Calculated properties

When TiSn3S8 [P3m1, trigonal] ([1-100] axis strained uniaxially by -1%) is calculated with PBEsol+DMFT, the largest persistent d-electron local moment in the paramagnet is 0.000 μ_B and the max. instantaneous d moment is 1.415 μ_B.
We ran DFT (PBEsol) on Cu2Ge [Pnma, orthorhombic] and found that its calculated bandgap is 0.00 eV.
When Ir7Sn [Fm-3m] is calculated with DFT-LDA, the average DOS within approximately ±0.2 eV of the Fermi level is 0.799 states/eV per atom.
When CrB-type scandium monosilicide ((100) biaxial strain, ε = +3%) is calculated with HSE06 hybrid DFT, the average DOS within approximately ±0.2 eV of the Fermi level is 0.401 states/eV per atom and the mean magnitude of the group velocity on the Fermi surface is 5.963 10⁵ m/s.
We ran MACE-MPA-0 (machine-learned potential) on Nb2AuC [P63/mmc] (+1% biaxial strain in the (11-20) plane) and found that its atomic volume is 15.3 Å3/atom.
We ran PBEsol+U on ZrNi4In [F-43m] and found that its average DOS within approximately ±0.2 eV of the Fermi level is 0.858 states/eV per atom.
We ran SevenNet-l3i5 (machine-learned potential) on Ni2AgCuSn4 [P-3m1] and found that its elastic stiffness c44 is 32.73 GPa, its Poisson's ratio (Hill) is 0.368, its polycrystalline P-wave velocity is 3.643 km/s, its polycrystalline shear wave velocity is 1.667 km/s and its Debye temperature ΘD from the average sound velocity is 208.2 K.
When HgZn3S3Te [P3m1, trigonal] is calculated with DFT-LDA (remark: doubtful: it includes the strain energy of another functional's geometry), the enthalpy of formation is -0.52 eV/atom.
Experiment gives TiO2 (P42/mnm) a volume of 10.40 Å³/atom (diffraction). When fluorite titania [Fm-3m, cubic] is calculated with LDA+U, the atomic volume is 8.9 Å3/atom.
When Ti2Cr [I4/mmm, tetragonal] is calculated with HSE06 hybrid DFT (remark: doubtful: it includes the strain energy of another functional's geometry), the enthalpy of formation is 0.41 eV/atom.
When GeClBr [C2/m, monoclinic] is calculated with r²SCAN+rVV10, the harmonic mean of the directional hole effective masses is 1.692 m_e.
When AgIn6Sb [P4/mmm, tetragonal] is calculated with MACE-MPA-0 (machine-learned potential) (remark: doubtful: it relaxed to a cell whose proportions differ from the given one's by over 8%), the atomic volume is 26.0 Å3/atom.
When CrCo2NiN [P4/mmm, tetragonal] is calculated with r2SCAN meta-GGA, the net magnetization is 1.17 μ_B/atom.
We ran HSE06 hybrid DFT on Ni2GeSe4 [Fd-3m, cubic] and found that its atomic volume is 19.5 Å3/atom.
When C6H3F3 [C2/c, monoclinic] (at 1 gigapascals) is calculated with HSE06+D3, the effective mass of electrons is 2.70 m_e.
We ran PET-OMat-S (machine-learned potential) on La8W2Te4SeS [C2/m, monoclinic] (in the La8Sb2Te4SeS lattice) and found that its bulk modulus B0 is 47 GPa.